DFT results

Formula  Symmetry  System  Functional  Remark  Result  experiment
tetragonal TiWRuCu intermetallic  P4mm  -  DFT (PBEsol)  -  phonon-limited resistivity at 300 K 19 μΩ cm  -
α-tin  Fd-3m  (110) biaxial strain, ε = +0.75%  PW91  -  volume 37 Å³ per atom  unstrained Sn (Fd-3m): volume 34.19 Å³/atom (diffraction)
trigonal TaMo2CN2  P3m1  at the lattice parameters of TaNb2CN2  DFT (PBEsol)  -  mean distance to the nearest neighbour 2.208 Å; mean distance from the Mo site to its 6 nearest neighbours 2.204 Å  -
tetragonal indium gallium arsenide In3GaAs4  P-4m2  -  PET-OMAD-S (machine-learned potential)  -  elastic constant C44 34.56 GPa; Poisson's ratio (Hill average) 0.294; Vickers hardness (empirical estimate) 3.867 GPa; longitudinal speed of sound in a polycrystal 3.985 km/s; transverse speed of sound in a polycrystal 2.154 km/s; elastic Debye temperature 239.0 K  -
orthorhombic Pb3SiO8  Immm  -  revPBE+D3  doubtful: it includes the strain energy of another functional's geometry  energy of mixing from PbO2 and SiO2 in the P42/mnm structure 138.1 meV/atom  -
trigonal strontium zinc antimonide SrZn2Sb2  P-3m1  at the lattice parameters of CaZn2Sb2  DFT (PBEsol)  -  density of states within about 0.2 eV of the Fermi level 0.050 states/eV per atom  -
rhombohedral cadmium cyanamide (CdCN2)  R-3m  under an applied pressure of 5 GPa  HSE06@PBE  -  calculated smallest direct gap 3.754 eV  -
fluorite cadmium fluoride  -  (001) biaxial strain, ε = +0.75%  HSE06 hybrid DFT  -  calculated smallest direct gap 5.746 eV  unstrained CdF2 (Fm-3m): smallest direct gap 8.7 eV
cubic lithium antimonide  -  under uniaxial strain of -1% in the [111] direction  revTPSS  -  volume 17 Å³ per atom  unstrained Li3Sb (Fm-3m): volume 17.64 Å³/atom (diffraction)
rhombohedral cadmium mercury sulfide CdHgS2  R3m  -  PET-OMAD-S (machine-learned potential)  -  bulk modulus 59 GPa  -
rhombohedral scandium yttrium aluminum nitride ScYAl2N4  R3m  -  RPBE  -  hole mass (harmonic mean over directions) 0.409 m_e  -
antifluorite rubidium sulfide  Fm-3m  -  r2SCAN+rVV10  doubtful  hole mass (harmonic mean over directions) 2.719 m_e  -
antifluorite lithium selenide  -  under uniaxial strain of +1.6% in the [001] direction, other dimensions fixed  HSE06@PBE  -  calculated band gap 3.8 eV  -
NaCl-type strontium telluride  -  -  DFT (PBEsol)  without LO-TO splitting  highest zone-center phonon 119 cm⁻¹  -
cubic perovskite cesium calcium fluoride  Pm-3m  under an applied pressure of 2 GPa  HSE06 hybrid DFT  -  calculated band gap 9.5 eV  -
3C-silicon carbide  -  under uniaxial strain of +2% in the [110] direction  revPBE+D3(BJ)  -  hole mass (harmonic mean over directions) 0.500 m_e; energy relative to the unstrained cell 5.696 meV/atom; uniaxial stress, positive in tension 8.943 GPa  unstrained SiC (3C, F-43m): hole mass 0.45 m_e